DFT results

When the (001) surface of NaCuF3 (sodium copper trifluoride) (space group #62) (10.7 Å thin film) is calculated with GGA-PBEsol (remark: doubtful: two programs disagree under PBEsol), the total magnetic moment per atom is 0.10 Bohr magnetons per atom.
We ran BEEF-vdW on the (100) surface of FeSeO4 (space group Pmn21) (11.9 Å film) (remark: not the ground state) and found that its total magnetic moment per atom is 0.67 Bohr magnetons per atom.
When a thin (101)-oriented layer of RuCo4Al5 (film thickness ~11 Å, {510}-oriented with respect to the parent cubic axes) is calculated with BEEF-vdW, the total magnetic moment per atom is 0.18 Bohr magnetons per atom.
When PuSb2 (plutonium diantimonide) (space group #64) is calculated with rVV10, the total magnetic moment per atom is 1.67 Bohr magnetons per atom.
We ran HSE on Co8Mn3AlGa4 (space group Pm-3m) and found that its total magnetic moment per atom is 1.29 Bohr magnetons per atom.
When a (110)-oriented Co2CuAl3 surface (space group #123) (10.0 Å thin film) is calculated with WC, the total magnetic moment per atom is 0.11 Bohr magnetons per atom.
We ran PBEsol+SOC on a (100)-oriented TaCo4Al3 surface (space group #139) (4.1 Å thin film) and found that its total magnetic moment per atom is 0.00 Bohr magnetons per atom.
We ran PBEsol+SOC on DyAgSb2 (space group #129) and found that its total magnetic moment per atom is 1.15 Bohr magnetons per atom. When it is measured, the saturation moment per atom is 2.525 μB (in a saturating field, in the basal plane, 2 K, magnetisation).